1. CdAl4As4S (R3m): r2SCAN meta-GGA directionally averaged hole effective mass (harmonic mean) 0.327 mₑ
2. InBrI2 (P-1): HSE06+D3 computed minimum direct band gap 3.090 eV
3. CaAl (P63/mmc): HSE06 hybrid DFT (remark: doubtful) average DOS within approximately ±0.2 eV of the Fermi level 0.291 states/eV per atom
4. Rb2NaInBr4 (P2/m): r2SCAN meta-GGA electron effective mass m* 0.62 mₑ
5. Mg3Ca (Pm-3m): r2SCAN meta-GGA average DOS within approximately ±0.2 eV of the Fermi level 0.572 states/eV per atom, mean Fermi speed 7.897 10⁵ m/s, directionally averaged bare plasma frequency 6.417 eV, bulk resistivity × MFP, directional mean 10.48 10⁻¹⁶ Ω m²
6. RbK2ReO4 (I-4), -0.8% biaxial strain in the (001) plane: r2SCAN meta-GGA (remark: without LO-TO splitting) highest phonon wavenumber at q = 0 (without LO–TO splitting) 866 cm⁻¹
7. Hf2CTe (R-3m): DFT (PBEsol) average volume per atom 17 Å3/atom
8. Sn2O3 (P21/c), same cell size and shape as Pb2O3: DFT (PBEsol) (remark: without LO-TO splitting) highest phonon wavenumber at q = 0 (without LO–TO splitting) 553 cm⁻¹
9. AgScS2 (I-42d): PET-MAD-S 1.6 (machine-learned potential) average volume per atom 24 Å3/atom
10. SrCaAuSb (F-43m): r2SCAN meta-GGA electron effective mass m* 0.17 mₑ
11. TaNbO2Br4I2 (Cm): r²SCAN+D3(BJ) (remark: doubtful) electron effective mass m* 4.58 mₑ
12. Cd3HgMn2Te6 (P3m1): HSE06 hybrid DFT (remark: not the ground state) average volume per atom 34 Å3/atom
13. α-AgGaO2 (R-3m), +4.5% shear strain between [11-20] and [0001]: PET-OMAD-S+D3(BJ) (machine-learned potential) (remark: without LO-TO splitting) highest phonon wavenumber at q = 0 (without LO–TO splitting) 657 cm⁻¹; vs experimental value: unstrained AgGaO2 (3-layer polytype, R-3m): highest zone-centre phonon 674 cm⁻¹ (powder, Raman)
14. Sc3Ru2Tl (P4/mmm), same cell size and shape as Sc3Ru2Al: SG4 average DOS within approximately ±0.2 eV of the Fermi level 0.412 states/eV per atom
15. Sr2ZnCuAs2 (P-6m2): HSE06 hybrid DFT B0 53 GPa
16. tetragonal SrWO4, uniaxially strained by +1.6% along [110], zero transverse strain: DFT (PBEsol) lowest ω_opt(Γ) (< 0 if imaginary) 70.93 cm⁻¹, average ε∞ 3.586, zero-frequency electronic refractive index (directional average) 1.894; vs experimental value: unstrained SrWO4 (scheelite, I41/a): refractive index 1.8678 (single crystal, at 808 nm, along c, minimum deviation prism)
17. Zn2BC2 (I4/mmm): DFT (PBEsol) mass density 5.293 g/cc, mean nearest-neighbour distance 1.716 Å, unit-cell parameter a 3.111 Å, length of lattice vector c 10.74 Å, average Zn-site bond length (5 nearest neighbors) 2.211 Å
18. In2SnBi2 (C2/m), +1% biaxial strain in the (100) plane, other dimensions held: r2SCAN meta-GGA (remark: without LO-TO splitting) highest phonon wavenumber at q = 0 (without LO–TO splitting) 108 cm⁻¹
19. InBNAs (Amm2): r²SCAN+rVV10 average volume per atom 19 Å3/atom
20. cubic In2Ge2O7: DFT-LDA ΔHf -1.9 eV per atom
21. Hf2Si (I4/mcm), under uniaxial strain of +2% in the [110] direction: M06-SX computed energy band gap 0.0 eV
22. BeZn3Te4 (P-43m), under biaxial strain of +3% in the (001) plane, other dimensions fixed: DFT (PBEsol) strain energy 15.79 meV/atom, ⟨σ∥⟩ (tension positive) 3.090 GPa
23. Ba4PBiO (I4mm): DFT (PBEsol) Debye temperature from elastic constants 180.8 K
24. NiSnO3 (R-3): r²SCAN+rVV10 net magnetic moment μ 0.4 Bohr magnetons per atom